Calculated properties

In the lab, ZnGa2Se4 (defect stannite, I-42m) shows a bulk modulus of 47 GPa (powder, 300 K, high-pressure X-ray diffraction). When defect chalcopyrite ZnGa2Se4 is calculated with PET-OMAD-S (machine-learned potential), the K0 is 41 GPa.
We ran GFN1-xTB (tight binding) on Ga3Al2As4Sb (R3m) (remark: without LO-TO splitting) and found that its highest-frequency Γ mode without LO–TO splitting is 342 cm⁻¹.
When monoclinic InGa3N3As (Cm) is calculated with BEEF-vdW, the mean atomic volume is 15.5 Å³/atom.
In the lab, Ge0.25Si0.75 (diamond-type random alloy, Fd-3m) shows a highest zone-centre phonon of 502 cm⁻¹ (film, 300 K, Raman scattering). We ran Tersoff (force field) on tetragonal ordered Ge0.25Si0.75 (I-42d) (uniaxial [100] strain of -1.5%) (remark: without LO-TO splitting) and found that its highest-frequency Γ mode without LO–TO splitting is 529 cm⁻¹.
We ran PBEsol+SOC on trigonal CuCdZnO3 (P-3m1) and found that its calculated energy band gap is 0.00 eV.
We ran PET-OMat-S (machine-learned potential) on trigonal CuIn2SnBi (P3m1) and found that its formation energy per atom is 0.09 eV/atom.
When MnHfF6 (P-1) is calculated with GGA-PBEsol, the net spin moment is 0.00 μB/atom.
We ran r²SCAN on triclinic BeAg2GeTe3Se (P1) (remark: without LO-TO splitting) and found that its highest-frequency Γ mode without LO–TO splitting is 458 cm⁻¹.
When monoclinic RbAgAu2Se2 (C2/m) (in the unit cell of CsAgAu2Se2) is calculated with GGA-PBEsol (remark: without LO-TO splitting), the highest-frequency Γ mode without LO–TO splitting is 250 cm⁻¹.
When triclinic InGaAs2O8 (P-1) is calculated with MACE-MPA-0 (machine-learned potential), the G_Hill is 93.79 GPa, the Hill Young's modulus EH is 238.0 GPa, the Poisson's ratio (Voigt–Reuss–Hill average) is 0.269, the longitudinal sound speed in the polycrystalline material is 7.025 km/s, the S-wave velocity of the polycrystalline material is 3.949 km/s and the Debye temperature from elastic constants is 594.8 K.
In experiments on WSe2 (P63/mmc), the smallest direct gap is 1.69 eV (as the energy of the A exciton, extrapolated to 0 K, by reflectance contrast spectroscopy, on a flake 20 nm thick). We ran r²SCAN+D3(BJ) on 2H-WSe2 (uniaxial [11-20] strain of +0.5%) and found that its calculated direct band gap is 1.582 eV.
When M'-YTaO4 (P2/c) (+1.5% shear strain between [010] and [100]) is calculated with HSE, the lowest zone-center optical phonon frequency (negative if imaginary) is 116.2 cm⁻¹.
We ran r²SCAN on triclinic Ba2Te2SeS (P1) (biaxially strained by -1.2% in the (001) plane) (remark: without LO-TO splitting) and found that its highest-frequency Γ mode without LO–TO splitting is 278 cm⁻¹.
We ran BEEF-vdW on monoclinic K2CaTiS4 (P2/m) and found that its formation energy per atom is -1.55 eV/atom.
When tetragonal KNaLiAsS4 (I-4) is calculated with LDA, the CBM effective mass is 0.78 m_0.
We ran LDA on Ti3Zn2Cd (Cmmm) (remark: doubtful: it includes the strain energy of another functional's geometry) and found that its formation energy per atom is -0.11 eV/atom.
We ran GW (G0W0 from HSE06) on rhombohedral Mg2SnGeO6 (R3) and found that its calculated direct band gap is 6.311 eV.
We ran PET-OMAD-S (machine-learned potential) on trigonal Sr3P2 (P-3m1) and found that its mean atomic volume is 29.6 Å³/atom.
We ran EV93 on trigonal Cd2HgZn3Se6 (P3m1) and found that its hole effective mass (harmonic mean over directions) is 0.350 m_0.
When tetragonal Ru2NiAl3 (P4/mmm) is calculated with SevenNet-0 (machine-learned potential), the formation energy per atom is -0.75 eV/atom.
When orthorhombic Ta2WMoP4 (Amm2) is calculated with PET-OMat-S (machine-learned potential), the lowest zone-center optical phonon frequency (negative if imaginary) is 101.9 cm⁻¹.
We ran HSE on tetragonal Ga3N2P (I-4m2) and found that its calculated energy band gap is 0.65 eV.
We ran HSE06+BSE on rhombohedral PbHfO3 (R3m) (biaxially strained by -1.5% in the (0001) plane) and found that its n(589 nm) with excitonic effects is 2.571.
Measurements on unstrained Se (P3121) find a volume of 27.26 Å³/atom (diffraction). When trigonal Se (P3121) (-2.25% biaxial strain in the (10-10) plane) is calculated with vdW-DF2, the mean atomic volume is 30.3 Å³/atom.
When trigonal Sn2PtTe6 (P-3m1) is calculated with rVV10 (remark: doubtful), the DOS near EF (about ±0.2 eV) is 0.625 states/eV per atom.
Measurements on PtCu3 (Pm-3m) find a formation enthalpy of -43.19 kJ/mol (powder, direct synthesis calorimetry). We ran r²SCAN+rVV10 on L12 PtCu3 and found that its formation energy per atom is -0.16 eV/atom.
When rhombohedral YZrPSe (R3m) is calculated with GGA-PBEsol, the DOS near EF (about ±0.2 eV) is 0.305 states/eV per atom, the avg. Fermi velocity vF is 3.382 10⁵ m/s, the G_Hill is 57.28 GPa, the Hill Young's modulus EH is 145.3 GPa, the stiffness matrix element C11 is 159.6 GPa and the stiffness matrix element C12 is 63.63 GPa.
As measured, TiSi (Pnma) has a formation enthalpy of -39.2 kcal/mol (298 K). We ran LDA on tetragonal TiSi (P4/mmm) (remark: doubtful: it includes the strain energy of another functional's geometry) and found that its formation energy per atom is 0.01 eV/atom.
We ran GGA-PBEsol on trigonal Mg5ZnTe6 (P31m) and found that its mean atomic volume is 32.5 Å³/atom.
When tetragonal KCd2AlS4 (I-42m) is calculated with GGA-PBEsol, the formation energy per atom is -0.92 eV/atom.
We ran r²SCAN-L on tetragonal MgYZn2Ga (I-4m2) (in the unit cell of MgYZn2Pb) and found that its DOS near EF (about ±0.2 eV) is 0.504 states/eV per atom.
When cubic PtCu (Pm-3m) is calculated with HSE, the calculated energy band gap is 0.00 eV.